{"compound": "tetragonal Ru3Ta2Hf", "space_group": "P4/mmm", "method": "DFT-PBEsol", "volume [Å³ per atom]": 15.8}
{"compound": "hexagonal La2NaC3O9F", "space_group": "P-6m2", "method": "DFT (LDA)", "energy of formation [eV per atom]": -2.67}
{"compound": "trigonal Zn2HgS2Te", "space_group": "P3m1", "method": "TASK", "mean electron mass [electron masses]": 0.16}
{"compound": "tetragonal Ni2SrAs2", "space_group": "I4/mmm", "system": "+3% biaxial strain parallel to (100), zero out-of-plane strain", "method": "WC", "density of states within about 0.2 eV of the Fermi level [states/eV per atom]": 0.610}
{"compound": "ZnGeSe3", "space_group": "R-3", "method": "DFT-PBEsol", "density of states within about 0.2 eV of the Fermi level [states/eV per atom]": 0.121, "shear modulus (Hill average) [GPa]": 14.20, "Young's modulus (Hill average) [GPa]": 37.70, "elastic constant C11 [GPa]": 123.2, "elastic constant C12 [GPa]": 54.24, "elastic constant C13 [GPa]": 15.10}
{"compound": "tetragonal ZnPd3Fe2", "space_group": "P4/mmm", "method": "r2SCAN+SOC", "density of states within about 0.2 eV of the Fermi level [states/eV per atom]": 0.523, "largest spin moment on one atom [μB]": 3.275, "largest orbital moment on one atom, in size [μB]": 0.062}
{"compound": "tetragonal In4CuNi", "space_group": "P4/mmm", "method": "DFT-HSE06", "volume [Å³ per atom]": 20.3}
{"compound": "rhombohedral Ga2In3P3Sb2", "space_group": "R3m", "method": "DFT-PBEsol", "energy of formation [eV per atom]": -0.10}
{"compound": "RhCu3", "space_group": "Pmmm", "method": "DFT-PBEsol", "energy of formation [eV per atom]": 0.07}
{"compound": "rhombohedral Zn3Cd4S6Se", "space_group": "R3m", "method": "DFT-r2SCAN", "remark": "without LO-TO splitting", "top optical phonon [cm⁻¹]": 334}
{"compound": "orthorhombic La2Si", "space_group": "Cmcm", "method": "DFT-PBEsol", "density of states within about 0.2 eV of the Fermi level [states/eV per atom]": 1.062, "shear modulus (Hill average) [GPa]": 18.83, "Young's modulus (Hill average) [GPa]": 49.77, "Drude plasma energy (mean over directions) [eV]": 2.608, "resistivity times mean free path, ρλ (mean over directions) [10⁻¹⁶ Ω m²]": 23.48, "Poisson's ratio (Hill average)": 0.322}
{"compound": "B2 AlNi", "space_group": "Pm-3m", "system": "under uniaxial strain of +1% in the [110] direction", "observed": "unstrained AlNi (Pm-3m): volume = 11.96 Å³/atom (diffraction)", "method": "EAM (force field)", "volume [Å³ per atom]": 11.4}